Simulation summary

Crystal	Space group	Case	experimental value	Theory	Mean atomic volume [Å³ per atom]
PbSi₂CGe₂	P3m1	+2% equibiaxial strain in (112̄0)	-	PBEsol+D3(BJ)	21
AlFe₂Si	P4/mmm	-3.6% equibiaxial strain in (100)	-	MACE-MPA-0 (machine-learned potential)	11
ScNaSe₂	P3̄m1	-	-	r2SCAN	23
HfSSe	P3m1	-0.8% equibiaxial strain in (0001)	-	r2SCAN+D3(BJ)	23
Ni2Al	Fd-3m	-	-	PBEsol	12
IrPt4	I4/m	-	-	LDA	15
Cd₃Te₂Se	Cm	-	-	bond-order (force field)	32
SnZnSc₂O₆	R3	-1% uniaxial deformation along [0001]	-	PBEsol	11
Ca2Mg2SiGe5	Pm	-	-	PBEsol	24
CdO	Fm3̄m	-	volume 12.94 Å³/atom (diffraction)	r2SCAN	13
H4SnP2F2	C2/m	-2% biaxial strain in the (001) plane	-	HSE06+D3(BJ)	14
Sn₃CuBa	I4mm	+0.5% equibiaxial strain in (100)	-	optB88-vdW	28
BC8 Si	-	+2.4% uniaxial deformation along [111]	unstrained Si (Ia-3): volume 18.26 Å³/atom (diffraction)	r2SCAN	19
GaZn₃ScS₆	R3m	-	-	PBEsol	20
AlInZnS₄	I4̄	+3% equibiaxial strain in (100)	-	HSE06	24
CdNaCs₂F₆	Fm3̄m	+3.6% equibiaxial strain in (001)	-	HSE06	19